## cubic scandium(III) oxide
rigid-ion Morse (force field) results
atomic volume: 12.0 A^3/atom
measured: volume 11.96 Å³/atom (diffraction)

## RuCoAl2 (space group Fm-3m)
r2SCAN meta-GGA results
DOS near EF (about ±0.2 eV): 0.372 states/eV per atom
⟨vF⟩: 6.168 10⁵ m/s

## ZrSiTe (space group P4/nmm)
DFT-LDA results
DOS near EF (about ±0.2 eV): 0.251 states/eV per atom

## famatinite-type Cu₃AsSe₄, ε_[001] = -0.75%, uniaxial
DFT (PBE) results
DOS near EF (about ±0.2 eV): 0.346 states/eV per atom

## ZnCd₂Te₃ (space group #156), P3m1-ordered, unlike-pair fraction 17%
MACE-MPA-0 (machine-learned potential) results
formation energy: -0.48 eV/atom

## NbTiSr₂O₆ (space group #123), +0.5% (001) biaxial strain
DFT (PBEsol) results
atomic volume: 12.5 A^3/atom

## LaGeAlTiO6 (space group F-43m)
DFT-LDA results
atomic volume: 10.7 A^3/atom

## vacancy-ordered double perovskite cesium hexaiodostannate(IV), +1.5% (001) biaxial strain
DFT (PBEsol) results
crystal density: 4.887 g/cc
mean distance to the closest neighbouring atom: 3.140 Å
shortest I nearest-neighbour distance: 2.866 Å
longest I–X distance (X = first-shell neighbor): 2.877 Å
(001) out-of-plane strain: -1.845 %

## ordered InP₀.₅As₀.₅ (space group #156)
PET-OMAD-S (machine-learned potential) results
remark: without LO-TO splitting
maximum zone-center phonon frequency (no LO-TO splitting): 297 cm⁻¹

## yttrium(III) chloride (space group #176), pressurized to 2 GPa
r2SCAN meta-GGA results
effective mass of electrons: 1.06 m_0

## NbFePb₂O₆ (space group #123), +1.6% biaxial strain in (001), no Poisson relaxation
r2SCAN meta-GGA results
magnetic moment per atom: 0.49 μB per atom

## ordered Sn₀.₂₅Ge₀.₂₅Si₀.₅O₂ (space group #44), -1.2% (100) biaxial strain
DFT-LDA results
calculated Eg^dir: 2.784 eV

## Al3InN4 (space group P-43m)
PBE0 results
calculated Eg^dir: 4.339 eV

## TiTa (space group Cmmm), +3% uniaxial strain along [100]
MACE-MPA-0 (machine-learned potential) results
E(ε) − E(0): -0.199 meV atom⁻¹
applied uniaxial stress (σ > 0 for tension): 0.062 GPa

## ordered ZnS₀.₅Se₀.₅ (space group #156), pressurized to 1 GPa
r2SCAN+D3(BJ) results
calculated electronic band gap: 2.13 eV

## Al2SbAs (space group P-4m2)
DFT (PBEsol) results
atomic volume: 26.7 A^3/atom